{"formula": "orthorhombic RuMnO4", "sg": "#47", "xc": "SevenNet-l3i5 (machine-learned potential)", "cell volume per atom [Å³/atom]": 10}
{"formula": "monoclinic Ni3GeSi2", "sg": "#6", "case": "-1% strain applied along the [001] axis", "xc": "DFT-LDA", "cell volume per atom [Å³/atom]": 11}
{"formula": "Lu2ScAlO6", "sg": "P4/mmm", "xc": "SevenNet-0 (machine-learned potential)", "cell volume per atom [Å³/atom]": 11}
{"formula": "rhombohedral Nb2CSi", "sg": "#166", "xc": "revPBE", "cell volume per atom [Å³/atom]": 15}
{"formula": "InGaAlP3", "sg": "Imm2", "case": "+1% biaxial strain in the (001) plane", "xc": "revPBE", "cell volume per atom [Å³/atom]": 23}
{"formula": "ZrTi3N4", "sg": "R-3m", "case": "-0.8% biaxial strain in the (0001) plane", "xc": "GFN1-xTB (tight binding)", "cell volume per atom [Å³/atom]": 9}
{"formula": "tetragonal HfZrC2", "sg": "#123", "xc": "PET-OMat-S (machine-learned potential)", "cell volume per atom [Å³/atom]": 13}
{"formula": "Si-III", "case": "biaxial ε∥ = +1.5%, (001) plane", "xc": "DFT (PBE)", "cell volume per atom [Å³/atom]": 19, "experimental value": "unstrained Si (Ia-3): volume = 18.26 Å³/atom (diffraction)"}